Calculated properties

At the HSE06 level, Sm$_{6}$O$_{8}$(O$_{2}$) (space group No. 12) (remark: 4f levels left out) shows a calculated E$_{g}$ (direct) of 5.24 eV. As measured, CuAl (η2, C2/m) has a formation enthalpy of -39.9 kJ/mol, or -0.207 eV/atom. At the r²SCAN level, CuAl (space group No. 194) shows a heat of formation of 0.18 eV per atom. At the r²SCAN level, CsTiTe$_{2}$ (space group No. 15) (remark: the magnetic order is undecided) shows a max. atomic moment of 0.90 Bohr magnetons, a saturation magnetization of 0.07 T and a min(E$_{non}$-FM) − E$_{FM}$ of 0.0 meV per magnetic atom. According to r2SCAN+U, MnCr$_{2}$O$_{8}$ (space group No. 58) (element: Li) has a mean binding energy of lithium in the interstices of 4.36 eV per atom, a mean lithium intercalation potential of 4.36 V, a ΔV/V$_{0}$ on Li insertion of -3.6 %, an incorporated Li content x (atoms/f.u.) of 1 and a ΔE vs. competing phases (Li-filled host) of 14 meV atom⁻¹. At the r2SCAN+U level, Mn$_{5}$F$_{14}$ (space group No. 2) shows a calculated electronic band gap of 0.00 eV. In the lab, CsBe2F5 (P4132) shows a volume of 15.62 Å³/atom (diffraction). At the PBE level, CsBe2F5 (space group P321) shows a volume per atom of 17.3 Å^3/atom. According to rev-vdW-DF2, AsI$_{3}$ (space group No. 148) has a calculated E$_{g}$ (direct) of 1.96 eV. At the r²SCAN level, LaBe$_{2}$H$_{7}$ (space group No. 12) shows a mass per unit volume of 3.14 g/cm³, a formation energy ΔE$_{cp}$ relative to the most competing phases of -13 meV atom⁻¹ and a cohesion energy of 3.13 eV per atom. According to DD-r2SCANH with spin-orbit coupling, Rb$_{2}$Sr(O$_{2}$)$_{2}$ (space group No. 72) has a DD-r²SCANH direct–fundamental gap difference E$_{g}$,dir − E$_{g}$ of 0.23 eV. At the PBE level, Lu$_{2}$Ge$_{3}$O$_{6}$N$_{2}$ (space group No. 12) shows a heat of formation of -1.83 eV per atom. At the r2SCANh level, ZnIn$_{2}$S$_{4}$ (space group No. 82) shows a heat of formation of -0.85 eV per atom. According to r²SCAN, Nb$_{2}$Ni$_{3}$Ge (space group No. 194) has a max. atomic moment of 0.59 Bohr magnetons, a saturation magnetization of 0.45 T, an absolute value of the spin polarization at E$_{F}$ of 9 % and a min(E$_{non}$-FM) − E$_{FM}$ of 32 meV per magnetic atom. At the r2SCAN+rVV10 level, Cs$_{2}$Be$_{2}$PtSe$_{4}$ (space group No. 12) (spin-unpolarized) shows a volume per atom of 25.2 Å^3/atom. In the lab, BiFeO3 (R3c) shows a density of 8.37 g/cm³. At the r2SCAN+U level, rhombohedral BiFeO$_{3}$ (space group No. 161) shows a mass per unit volume of 8.30 g/cm³ and a formation energy ΔE$_{cp}$ relative to the most competing phases of 4 meV atom⁻¹. At the r2SCAN+rVV10 level, Tl$_{2}$HgO$_{2}$ (space group No. 12) shows a mass per unit volume of 9.96 g/cm³, a formation energy ΔE$_{cp}$ relative to the most competing phases of -4 meV atom⁻¹ and a cohesion energy of 2.87 eV per atom. According to r2SCAN+rVV10, Tl$_{3}$BiTe$_{3}$ (space group No. 160) has a B$_{0}$ of 20 GPa. At the PBE level, Li$_{4}$Fe$_{2}$O$_{7}$(O$_{2}$) (space group No. 1) shows a mass per unit volume of 2.60 g/cm³, a formation energy ΔE$_{cp}$ relative to the most competing phases of 87 meV atom⁻¹ and a cohesion energy of 4.26 eV per atom. According to r2SCAN+U, KSm2NiO5 (space group Pnma) (remark: 4f moments left out; the magnetic order is undecided) has a max. atomic moment of 0.95 Bohr magnetons, a saturation magnetization of 0.09 T and a min(E$_{non}$-FM) − E$_{FM}$ of 0.0 meV per magnetic atom. At the r²SCAN level, EuInN (space group No. 129) shows a magnetic moment per atom of 2.23 Bohr magnetons per atom. According to r2SCAN+rVV10, TlTaSe$_{3}$ (space group No. 62) has a heat of formation of -0.76 eV per atom. According to r²SCAN, Bi3ThO4F5 (space group P4/n) has a magnetic moment per atom of 0.00 Bohr magnetons per atom. At the r²SCAN level, PrPt4B (space group P6/mmm) shows a volume per atom of 16.6 Å^3/atom. At the r²SCAN level, Sr$_{2}$H$_{3}$(NH$_{2}$) (space group No. 44) shows a mass per unit volume of 2.18 g/cm³, a formation energy ΔE$_{cp}$ relative to the most competing phases of 106 meV atom⁻¹ and a cohesion energy of 3.06 eV per atom. At the r²SCAN level, BaFeNiAs2 (space group I-4m2) (no spin) shows a volume per atom of 19.6 Å^3/atom. Measurements on RbAg3S2 (C2/m) find a volume of 23.08 Å³/atom (diffraction). At the r2SCAN+rVV10 level, RbAg$_{3}$S$_{2}$ (space group No. 164) shows a volume per atom of 26.9 Å^3/atom. At the HSE06 level, tetragonal KN$_{3}$ (space group No. 140) shows a calculated electronic band gap of 5.53 eV. At the HSE06 level, LuSBr (space group No. 59) shows a calculated electronic band gap of 3.90 eV. At the PBE level, AgRhS2 (space group R-3m) shows a magnetic moment per atom of 0.00 Bohr magnetons per atom. At the HSE06 level, NaHP$_{2}$O$_{6}$ (space group No. 1) shows a calculated electronic band gap of 7.25 eV. According to r²SCAN, TiNb2Os3 (space group P2/m) has a calculated electronic band gap of 0.00 eV. According to r²SCAN, NaRu$_{2}$As$_{2}$ (space group No. 139) has a mass per unit volume of 6.95 g/cm³, a cohesion energy of 4.31 eV per atom and a DOS(E$_{F}$) of 0.46 per eV per atom. According to r²SCAN, Ta$_{2}$VRh (space group No. 225) has a heat of formation of -0.27 eV per atom.